Calculated properties

According to PBE+D3(BJ), a Cl_Te center (next to 3 Ta) in TaW₃S₆Te₂ (P3m1) (sublattice concentration 1/6) has a lattice constant a of 3.237 Å, a lattice constant c of 25.18 Å, a mean distance from the doped site to its 3 nearest neighbours of 2.471 Å and a change in volume per atom of -0.114 %.
At the r2SCAN level, the LiZn₃(0001) surface (P6₃/mmc) (film thickness 4.3 Å) shows a work function of 3.9 eV.
According to PBEsol, an Al_Ga center in fluorite-type PtGa₂ (Fm3̄m) (sublattice concentration 1/16) has a substitution energy of -0.4 eV.
At the LDA level, Al₄AsP₃ (P4̄3m) (remark: doubtful: it includes the strain energy of another functional's geometry) shows an energy of formation of -0.6 eV per atom.
According to rSCAN, the beta-Ga₂O₃(100) surface (film thickness 12.1 Å) has an ionization potential of 7.5 eV.
According to HSE06@PBE, the Ga₂CS(112̄0) surface (R3m) (film thickness 5.3 Å) has a theoretical smallest direct gap of 1.273 eV.
At the MACE-MPA-0 (machine-learned potential) level, CsH₂AsO₄ (P2₁/m) shows a volume of 17 Å³ per atom. Experimentally, CsH2AsO4 (Fdd2) has a volume of 15.72 Å³/atom (diffraction).
According to PBE, a nanosheet of BAs (P6₃/mmc) (layer number N = 1) has a theoretical band gap of 0.8 eV. Experiment gives bulk BAs (cubic (zinc blende), F-43m) a band gap of 1.82 eV (single crystal, 300 K, UV-visible absorption).
At the HSE03 level, a slab model of the (0001) surface of Li₃Bi (around 8 Å in thickness) shows a theoretical smallest direct gap of 1.281 eV.
According to PBE, Li₂Pd₂PtSN₈ (C2/m) has a density of states within about 0.4 eV of the Fermi level of 0.569 states/eV per atom and an energy of mixing from Li2Pd3SN8 and Li2Pt3SN8 in the R-3m structure of -7.053 meV/atom.
At the PBE level, the CaBeZnGe₂(100) surface (P4/nmm) (film thickness 4.0 Å) (remark: doubtful: it includes the strain energy of another functional's geometry) shows a surface energy of 0.8 J/m².
At the LDA level, an Ir_Fe center in marcasite-type FeSe₂ (Pnnm) (sublattice concentration 1/8) (remark: doubtful: it includes the strain energy of another functional's geometry) shows a substitution energy of 0.8 eV.
At the LDA level, the rock-salt AgI(110) surface (film thickness 6.3 Å) shows an electron affinity of 4.8 eV.
According to PBEsol, a neutral V_O center (next to 2 Ti and 1 Zr) in ZrTiO₄ (I4̄m2) (biaxially strained by -1% in the (001) plane, supercell of 30 atoms, pure-element chemical potentials) has a defect formation energy of 5.3 eV.
At the PBEsol level, a neutral Hᵢ center in rutile-type MnF₂ (24-atom supercell) (remark: doubtful) shows a largest spin moment on one atom of 4.049 μB.
At the r2SCAN level, a neutral V_Sc center (site 1 of 2) in Sc₂AlN₃ (P2₁/m) (24-atom cell, μi = μi(pure element)) shows a defect formation energy of 9.9 eV.